crystal & space group & case & expt. & theory & calculated minimum vertical band gap [eV] \\
\hline
CdY$_2$P$_2$Br$_2$ & R3m & - & - & HSE06@PBE & 1.212 \\
elpasolite LaNaCs$_2$Cl$_6$ & - & - & - & RPBE & 4.547 \\
HfSrO$_3$ & R3m & at p = 10 GPa & HfSrO3 (Pnma): band gap 6.1 eV (film, spectroscopic ellipsometry) & B3LYP & 6.064 \\
WTiO$_5$ & I4mm & at p = 20 GPa & - & HSE & 2.423 \\
AlIn$_2$N$_3$ & Imm2 & -3.6% strain applied along the [001] axis & - & HSE06@PBE & 1.664 \\
AlSc$_2$YN$_4$ & I4/mmm & +1% strain applied along the [100] axis & - & GGA-PBE & 0.363 \\
ordered Sn$_{0.125}$Si$_{0.875}$C & P3m1 & [11$\bar{2}$0], [0001] shear strain component = +2.25% & - & HSE06@PBE & 3.420 \\
ordered Ga$_{1.5}$Al$_{0.5}$O$_3$ & Cm & - & Ga1.5Al0.5O3 (alloy, monoclinic beta, C2/m): band gap 5.15 eV (film, XPS energy loss onset) & r²SCAN & 3.429 \\